Simulation summary

tetragonal PbTiO3 [P4mm], +1% biaxial strain in the (110) plane | optB88-vdW | V/N: 13.2 Å^3/atom [experimental value: unstrained PbTiO3 (P4mm): volume = 12.63 Å³/atom (diffraction)]
SnSSe [P21/m] | r2SCAN (remark: doubtful: it includes the strain energy of another functional's geometry) | enthalpy of formation: -0.46 eV atom⁻¹
Mn2NAs [P-6m2, hexagonal] | r2SCAN | N(E) within ~0.2 eV of E_F: 0.613 states/eV per atom | Fermi velocity averaged over the Fermi surface: 3.122 10⁵ m/s | near-E_F spin polarization: -26.99 % | maximum local spin moment: 2.166 μB
ordered WS0.5Se1.5 [P3m1, trigonal], +1.5% uniaxial strain along [1-100] | GFN1-xTB (tight binding) | strain-induced change in total energy: 2.269 meV per atom | σ_uniaxial (tensile > 0): 2.612 GPa
BaTiO3 [P63/mmc, hexagonal] | LDA | computed electronic band gap: 1.59 eV [experimental value: BaTiO3 (tetragonal perovskite): band gap = 3.2 eV (approximate value)]
zinc-blende SiGe [F-43m], -2.25% biaxial strain in the (001) plane | PBEsol | ρ_calc: 4.010 g/cm^3 | ⟨d_NN⟩: 2.385 angstrom | shortest center-to-vertex distance in the Ge coordination polyhedron: 2.385 angstrom | first-shell Ge bond distance (max.): 2.385 angstrom | lattice strain Δd/d_0 of the (001) planes: 1.734 %
Mg2HgZnTe4 [R3m, rhombohedral] | PBE0 | computed direct band gap: 1.940 eV
Pb2BiTaO6 [Amm2] | r2SCAN+rVV10 | computed electronic band gap: 1.99 eV
MoSe2, 2D slab, +1.5% biaxial strain in its plane | GFN1-xTB (tight binding) | lowest optical phonon frequency at Γ (imaginary shown as negative): 137.1 1/cm
Ta2VN3 [P-6, hexagonal], -1.5% biaxial strain in the (0001) plane | PET-OMat-S (machine-learned potential) | strain-induced change in total energy: 9.058 meV per atom | average of the two in-plane principal stresses (tension taken as positive): -9.273 GPa
Pt2CuAl [P4/mmm, tetragonal], +3% uniaxial strain along [110] | PET-OMAD-S (machine-learned potential) | strain-induced change in total energy: 7.333 meV per atom | σ_uniaxial (tensile > 0): 5.339 GPa
Ta2VC3 [P-6, hexagonal] | vdW-DF-cx | N(E) within ~0.2 eV of E_F: 0.487 states/eV per atom | shear modulus (VRH average): 82.06 GPa | E_VRH: 223.0 GPa | elastic tensor component C11: 304.9 GPa | elastic tensor component C12: 231.2 GPa | elastic tensor component C13: 192.3 GPa
VPtSSe3 [P3m1, trigonal] | PBE (remark: doubtful: it includes the strain energy of another functional's geometry) | enthalpy of formation: -0.49 eV atom⁻¹
RbSr2AsI2 [P-6m2, hexagonal] | PET-MAD-S 1.6 (machine-learned potential) | enthalpy of formation: -1.69 eV atom⁻¹
Ga2AlN3 [P63mc, hexagonal], +2.25% shear strain between [0001] and [11-20] | PBE0@PBE | computed electronic band gap: 4.48 eV [experimental value: Ga2AlN3 (alloy, P63mc): band gap = 4.09 eV (film, photoluminescence peak)]
LaGe2TaO8 [I-4m2] | SevenNet-l3i5 (machine-learned potential) (remark: without LO-TO splitting) | ω_max(Γ): 840 1/cm
ordered Al0.5In0.5N [R3m, rhombohedral], -1% biaxial strain in the (0001) plane | PBEsol | lattice strain Δd/d_0 of the (0001) planes: 0.516 %
LiTiO3 [P4mm] | PBEsol | N(E) within ~0.2 eV of E_F: 0.498 states/eV per atom
ThOs2Si2 [I4/mmm], +1.5% uniaxial strain along [001] | PBEsol | V/N: 17.2 Å^3/atom
ordered Sc0.5Al0.5N [C2/m, monoclinic] | LDA | V/N: 9.5 Å^3/atom
HfSnO4 [Cmmm], -2% uniaxial strain along [010] | rSCAN | electron effective mass m*: 0.36 m₀
Au [Fm-3m] | LDA (VWN) | N(E) within ~0.2 eV of E_F: 0.286 states/eV per atom | Fermi velocity averaged over the Fermi surface: 13.31 10⁵ m/s
hexagonal La2O3 [P-3m1] | LDA (remark: doubtful) | electron effective mass m*: 1.24 m₀
Ti2CGe MAX phase [P63/mmc], -1.5% uniaxial strain along [0001] | PBEsol | ⟨ε_⊥⟩: 0.413 %
CoNiCu [P3m1, trigonal], -1.6% uniaxial strain along [11-20] | MACE-MPA-0 (machine-learned potential) | strain-induced change in total energy: 2.098 meV per atom | σ_uniaxial (tensile > 0): -3.850 GPa
RhCo [Pm-3m, cubic] | PBE | enthalpy of formation: 0.16 eV atom⁻¹
InGaAlAs3 [Imm2, orthorhombic] | r2SCAN | computed electronic band gap: 0.99 eV
BaPd2PAs [P4mm, tetragonal] | r2SCAN | N(E) within ~0.2 eV of E_F: 0.258 states/eV per atom
WP [F-43m] | r2SCAN | ρ_calc: 9.098 g/cm^3 | ⟨d_NN⟩: 2.335 angstrom | unit cell dimension a: 5.393 angstrom | smallest separation between any tungsten atom and another atom: 2.335 angstrom [experimental value: WP (MnP-type, Pnma): density = 12.3 g/cm³]
FeB-type TiSi [Pnma, orthorhombic], +1% uniaxial strain along [010] | LDA | first-shell Si bond distance (max.): 2.715 angstrom | ⟨ε_⊥⟩: -0.289 %
Ti2InC [P63/mmc] | SevenNet-l3i5 (machine-learned potential) | V/N: 15.2 Å^3/atom
PbSi5N8 [R-3m, rhombohedral], +1.5% biaxial strain in the (0001) plane | GFN1-xTB (tight binding) | V/N: 10.0 Å^3/atom